First-principles data

Crystal, Space group, Case, Theory, Result, measured
PbPtF8, P-1, -, r2SCAN+rVV10, mean atomic volume 12.9 Å3/atom, -
rhombohedral Ti3B4H, No. 166, -, r²SCAN, formation energy per atom -0.93 eV atom⁻¹, -
tetragonal SnMoNb2, No. 131, -, r²SCAN, hyperbolic window width ΔE 0.00 eV; CIELAB chroma 2; CIE L* 80; CIE a* 0.00; b* -2; smallest eigenvalue of the plasma frequency tensor 2.41 eV, -
trigonal YAgTe2, No. 156, -, r²SCAN, smallest principal value of the conduction-band effective mass tensor 0.58 m0; largest principal value of the conduction-band effective mass tensor 1.44 m0; conduction-band density of states effective mass 2.12 m0; interband spacing to the next-higher band at the electron band edge 1.52 eV; closest approach in energy of the next band to the lowest conduction band in the vicinity of the CBM 1.28 eV; lowest hole effective mass in any crystal direction 0.34 m0, -
alpha-Pt2Si, -, -, r2SCAN+rVV10, theoretical band gap 0.00 eV, -
Rb2KLuF6, P21/c, -, r2SCAN+rVV10, static dielectric constant κ 7.0, -
orthorhombic Nb5B8Cl2, No. 71, "wavelength: 633, thickness: 10", "r2SCAN+rVV10, from the optical spectrum", "ω_p,intra 4.75 eV", -
KNa2MgP, P4/nmm, -, r²SCAN, net magnetization 0.00 μB per atom, -
orthorhombic Sn4Pt, No. 68, -, r²SCAN, mean atomic volume 23.9 Å3/atom, volume 23.39 Å³/atom (diffraction)
Th3Si4, Immm, -, r²SCAN, density 8.47 g cm⁻³; crystal binding energy relative to isolated atoms 5.90 eV atom⁻¹; DOS at the Fermi level 0.589 per eV per atom, -
orthorhombic CuLu2AgSe4, No. 31, nonmagnetic calculation, r2SCAN+D4, mean atomic volume 23.1 Å3/atom, -
LiSbS2, Fdd2, -, HSE, theoretical band gap 0.87 eV, -
rhombohedral Ti3NaN4, No. 166, -, r²SCAN, net magnetization 0.00 μB per atom, -
rhombohedral Sn2SrAs2, No. 166, "wavelength: 633, thickness: 10", GGA-PBE, solar absorption efficiency of a flat surface 50 %; luminous transmittance T_lum at a film thickness of 10 nm 17 %; hyperbolic window width ΔE 0.00 eV, -
HgZnGeSe4, I-4, -, r2SCAN+rVV10, theoretical band gap 1.08 eV, -
hexagonal In2CoZr6, No. 189, -, r²SCAN, density 7.15 g cm⁻³; crystal binding energy relative to isolated atoms 5.15 eV atom⁻¹; DOS at the Fermi level 0.841 per eV per atom, -